Computed values

C18H12N4 (P-1) (at 1 GPa) was studied in HSE06+D3, where its atomic volume equals 10.0 Å³ per atom. Measurements on C18H12N4 (P-1) at ambient pressure find a volume of 11.19 Å³/atom (295 K, diffraction).
Within rev-vdW-DF2, rhombohedral TiMoZrS3Se3 (#146) is found to have an atomic volume of 20.5 Å³ per atom.
ScBiTe (P4/nmm) was studied in r²SCAN, where its atomic volume equals 27.4 Å³ per atom.
rhombohedral MnNi2Al4 (#166) was studied in PBEsol, where its atomic volume equals 13.2 Å³ per atom.
Within SevenNet-l3i5 (machine-learned potential), orthorhombic Li2CdPbO4 (#65) is found to have an atomic volume of 11.9 Å³ per atom.
CoPt2Ni9 (P4/mmm) was studied in PBEsol, where its atomic volume equals 11.2 Å³ per atom.
tetragonal Cs2Sr2PAs (#99) (-2.25% biaxial strain in the (001) plane) was studied in rMS-RPBEl, where its atomic volume equals 41.6 Å³ per atom.
Within r²SCAN, tetragonal Pt3Ni3PdSi2 (#119) (at 6 GPa) is found to have an atomic volume of 14.3 Å³ per atom.
orthorhombic Ru3CoAgAl4 (#42) was studied in r²SCAN, where its atomic volume equals 13.9 Å³ per atom.
orthorhombic BaGe6 (#63) was studied in r²SCAN, where its atomic volume equals 24.0 Å³ per atom. Measurements on BaGe6 (Cmcm) find a volume of 22.73 Å³/atom (293 K, diffraction).
tetragonal PbTe (lead telluride) (#139) was studied in r2SCAN+rVV10, where its atomic volume equals 36.3 Å³ per atom. In the lab, PbTe (Fm-3m) shows a volume of 29.18 Å³/atom (diffraction).
Within PBEsol, monoclinic Cd3SbI3 (#6) is found to have an atomic volume of 40.2 Å³ per atom.
Within r²SCAN, rhombohedral Mo15Sn2Se19 (#167) (-2% biaxial strain in the (0001) plane) is found to have an atomic volume of 21.9 Å³ per atom.
Within PBEsol, tetragonal Zr4NO (#109) is found to have an atomic volume of 15.7 Å³ per atom.
monoclinic NbMoCr3C2 (#8) (-2% uniaxial strain along [001]) was studied in r²SCAN, where its atomic volume equals 10.7 Å³ per atom.
Within PET-MAD-S 1.6 (machine-learned potential), tetragonal HfTiO4 (hafnium titanate) (#113) (-0.8% biaxial strain in the (001) plane) is found to have an atomic volume of 11.3 Å³ per atom.
orthorhombic GeSi5 (#21) (+1.5% biaxial strain in the (001) plane) was studied in PBEsol, where its atomic volume equals 20.8 Å³ per atom.
tetragonal NaTaF6 (sodium hexafluorotantalate) (#132) was studied in HSE06, where its atomic volume equals 14.4 Å³ per atom.
Within r²SCAN, trigonal MgCd2Te3 (#156) is found to have an atomic volume of 34.7 Å³ per atom.
Within PET-OMat-S (machine-learned potential), orthorhombic Nb2Ru5Ni (#47) is found to have an atomic volume of 14.4 Å³ per atom.
K5HF4 (R-3m) was studied in PBEsol, where its atomic volume equals 19.2 Å³ per atom.
Within r²SCAN, monoclinic NiTaNb2W4 (#12) (-3% biaxial strain in the (001) plane) is found to have an atomic volume of 15.6 Å³ per atom.
Within MACE-MPA-0 (machine-learned potential), orthorhombic LaTaO4 (lanthanum tantalate) (#36) is found to have an atomic volume of 14.1 Å³ per atom. As measured, LaTaO4 (Cmc21) has a volume of 13.61 Å³/atom (diffraction).
cubic PdBr2 (palladium bromide) (#205) was studied in HISS, where its atomic volume equals 22.2 Å³ per atom. Measurements on PdBr2 (C2/c) find a volume of 27.39 Å³/atom (diffraction).